{"formula": "CoPtNi", "sg": "Imm2", "xc": "GGA-PBE", "maximum first-shell Pt–neighbour separation r_max [angstrom]": 2.653}
{"formula": "double perovskite Ba2ScNbO6", "sg": "Fm-3m", "case": "+1.6% (001) biaxial strain, out-of-plane dimension fixed", "xc": "GGA-PBEsol", "average nearest-neighbour interatomic distance [angstrom]": 2.198, "minimum first-shell distance around Sc [angstrom]": 2.102, "maximum first-shell Sc–neighbour separation r_max [angstrom]": 2.148}
{"formula": "SnSe", "case": "sheet, in-plane ε_xx = ε_yy = +4.5%", "xc": "revPBE", "conduction band minimum below the vacuum level [eV]": 3.42}
{"formula": "GaBNAs", "sg": "P3m1", "xc": "GGA-PBEsol", "D_calc [g/cc]": 5.535, "average nearest-neighbour interatomic distance [angstrom]": 1.800, "a [angstrom]": 3.272, "unit cell dimension c [angstrom]": 5.483, "mean distance between the arsenic site and the 3 closest atoms [angstrom]": 2.057}
{"formula": "A15 Mo3Ga", "sg": "Pm-3n", "case": "+2% (001) biaxial strain", "xc": "GGA-PBE", "V/N [Å³/atom]": 15.8, "measured": "unstrained Mo3Ga (Pm-3n): volume 15.05 Å³/atom (35 K, diffraction)"}
{"formula": "Co3Pd", "sg": "Imm2", "case": "NM calculation", "xc": "TPSS", "remark": "doubtful: it includes the strain energy of another functional's geometry", "total energy with respect to the ferromagnetically initialised solution [meV per Co atom]": 380.3}
{"formula": "RbO3Cl", "sg": "R3m", "xc": "GGA-PBE", "D_calc [g/cc]": 2.867, "average nearest-neighbour interatomic distance [angstrom]": 1.821, "a [angstrom]": 6.068, "unit cell dimension c [angstrom]": 9.205, "mean distance between the chlorine site and the 3 closest atoms [angstrom]": 1.511, "measured": "density 3.19 g/cm³ (given as specific gravity), a = 6.089, c = 8.174 Å (298 K, X-ray powder diffraction)"}
{"formula": "ZrWNi", "sg": "Imma", "case": "antiferromagnetic order between adjacent (010) planes", "xc": "r²SCAN", "V/N [Å³/atom]": 16.2}
{"formula": "W2Mo2S5Se3", "sg": "Cm", "xc": "LDA", "hole effective mass m_h* harmonically averaged over directions [m_e]": 0.772}
{"formula": "CrBr2", "sg": "P-1", "xc": "LDA", "maximum local spin moment [μB]": 3.356}
{"formula": "YSc3InN5", "sg": "R3m", "xc": "r²SCAN", "formation energy [eV/atom]": -1.65}
{"formula": "In3P2As", "sg": "P3m1", "xc": "HSE06+D3(BJ)", "theoretical E_g [eV]": 1.02}
{"formula": "Sc4O3Se3", "case": "sheet", "xc": "GGA-PBE", "conduction band minimum below the vacuum level [eV]": 4.66}
{"formula": "Ni6AuCu2Sn3", "sg": "Immm", "xc": "GGA-PBEsol", "maximum first-shell Cu–neighbour separation r_max [angstrom]": 2.859}
{"formula": "ordered ZnS0.5Se0.5", "sg": "P3m1", "case": "+0.8% (0001) biaxial strain", "xc": "LDA", "conduction-band effective mass [m_e]": 0.13}
{"formula": "Mo2Ni", "sg": "Fm-3m", "xc": "MS2", "DOS within ~0.2 eV of E_F [states/eV per atom]": 1.169}